DFT results

| compound | space group | case | functional | remark | result | experiment |
|---|---|---|---|---|---|---|
| ZrTa5B6 | C2/m, monoclinic | biaxially strained by +1% in the (001) plane | SG4 | - | electronic DOS in a window of about ±0.4 eV centered on the Fermi energy 0.210 states/eV per atom; ΔE vs. the undeformed cell 3.583 meV per atom; average in-plane stress (σxx + σyy)/2 (tensile > 0) 4.804 GPa | - |
| V2MnAl | P42/mmc | on the lattice of V2MoAl | DFT (r2SCAN) | - | ⟨dNN⟩ 2.482 Å; average nearest-neighbor distance at the 14-coordinate Mn site 2.814 Å | - |
| Fr2NaLiTe2 | P-4m2 | - | PET-MAD-S 1.6 (machine-learned potential) | - | incompressibility 14 GPa | - |
| BaPtBiO6 | P312 | - | DFT (r2SCAN) | - | heat of formation -1.34 eV atom⁻¹ | - |
| KMn4As3 | P4/mmm, tetragonal | - | PET-OMat-S (machine-learned potential) | doubtful: it relaxed to a cell whose proportions differ from the given one's by over 8% | lowest optical phonon frequency at Γ (imaginary shown as negative) 72.62 cm^-1 | - |
| K3TaSeTe3 | R3m, rhombohedral | uniaxially strained by +1% along [0001] | hybrid DFT (HSE06) | - | computed band-gap energy 2.06 eV | - |
| K2NiF4-type Ca2GeO4 | I4/mmm | -1.5% biaxial strain in the (001) plane | B1WC | - | computed direct band gap 5.519 eV | - |
| Cs2RbRhO6 | Fm-3m, cubic | - | rev-vdW-DF2 | - | heat of formation -0.93 eV atom⁻¹ | - |
| AuSnSb | F-43m, cubic | - | MS2 | - | volume per atom 25.2 Å^3/atom | - |
| Au2AlFeO4 | R-3m, rhombohedral | - | DFT (r2SCAN) | - | volume per atom 11.7 Å^3/atom | - |
| TaNbSi2P2 | Pm | on the lattice of TaNbAs2P2 | mBEEF | doubtful: a control may not isolate what it is meant to, or may not be quite as described | electronic DOS in a window of about ±0.4 eV centered on the Fermi energy 0.446 states/eV per atom | - |
| Pd2NiPtGe2 | P-4m2 | - | SCAN | - | electronic DOS in a window of about ±0.2 eV centered on the Fermi energy 0.192 states/eV per atom | - |
| ZrAgPb | I4/mmm | - | SCAN | - | electronic DOS in a window of about ±0.2 eV centered on the Fermi energy 0.317 states/eV per atom | - |
| BaSrMn4O8 | P-31m, trigonal | - | hybrid DFT (HSE06) | - | computed band-gap energy 0.00 eV | - |
| RhPt4Ag3 | P3m1, trigonal | - | DFT (PBEsol) | - | volume per atom 15.4 Å^3/atom | - |
| Nb2Pt | P4/nmm, tetragonal | - | vdW-DF2 | - | electronic DOS in a window of about ±0.2 eV centered on the Fermi energy 0.849 states/eV per atom | - |
| C14H9I | Pnma, orthorhombic | pressure: 6 GPa | r²SCAN+D4+SOC | - | volume per atom 9.0 Å^3/atom | C14H9I (Pnma) at ambient pressure: volume = 11.48 Å³/atom (293 K, diffraction) |
| K2AlGaS4 | C2, monoclinic | - | DFT (r2SCAN) | - | θD^el 191.6 K | - |
| Cs2InBiI6 | Fm-3m, cubic | biaxially strained by -1.5% in the (111) plane | GW (G₀W₀@r²SCAN) | - | computed band-gap energy 1.05 eV | - |
| SeOCl2 | P21/m | - | BLYP+D3 | - | volume per atom 23.1 Å^3/atom | - |
| Li2BaCd2Ge2 | R-3m | - | DFT (r2SCAN) | - | volume per atom 22.9 Å^3/atom | - |
| La2Te2S | R-3m, rhombohedral | - | HSE06+D3 | - | computed direct band gap 1.907 eV; hole effective mass (harmonic mean over directions) 1.147 m₀ | - |
| Nb2Pd | Fmmm, orthorhombic | - | HISS | - | electronic DOS in a window of about ±0.2 eV centered on the Fermi energy 0.547 states/eV per atom; average Fermi velocity 6.205 10⁵ m/s; Hill-averaged shear modulus GH 65.93 GPa; VRH-averaged elastic modulus E 178.3 GPa; Poisson's ratio (Voigt–Reuss–Hill average) 0.352; isotropic aggregate VP 5.444 km s⁻¹ | - |
| Cd3Cu2O5 | Immm | - | SevenNet-l3i5 (machine-learned potential) | - | lowest optical phonon frequency at Γ (imaginary shown as negative) -109.2 cm^-1 | - |
| beta-NaFeO2-type MgSiN2 | - | pressure: 2 GPa | DFT (r2SCAN) | - | volume per atom 10.5 Å^3/atom | - |
| Ca2Ag7AuP4 | Pm | +2.4% biaxial strain in the (001) plane | DFT (r2SCAN) | - | volume per atom 19.2 Å^3/atom | - |
| Fe3CoPt2 | P2/m, monoclinic | biaxially strained by -1.2% in the (010) plane | DFT (PBEsol) | - | distance from Pt to its farthest first-shell neighbor 2.983 Å; strain perpendicular to the (010) plane 1.240 % | - |
| EuAuTeF | P4/nmm | - | DFT (r2SCAN) | - | incompressibility 59 GPa | - |
| PdS2Br6 | P-1 | - | rev-vdW-DF2 | doubtful | hole effective mass (harmonic mean over directions) 1.290 m₀ | - |
| In4Al2PSb5 | P3m1, trigonal | - | DFT (r2SCAN) | - | volume per atom 31.6 Å^3/atom | - |
| LiAlZr2O6 | Pmm2, orthorhombic | - | DFT (r2SCAN) | - | unit-cell parameter a 3.439 Å; lattice parameter b 9.270 Å; length of lattice vector c 4.025 Å; ρ 4.042 g/cc; ⟨dNN⟩ 1.972 Å | - |
| BaPdAgGa | R3m, rhombohedral | - | DFT (r2SCAN) | - | ρ 6.971 g/cc; ⟨dNN⟩ 2.817 Å; unit-cell parameter a 4.510 Å; length of lattice vector c 17.09 Å; average nearest-neighbor distance at the 6-coordinate Ag site 2.749 Å | - |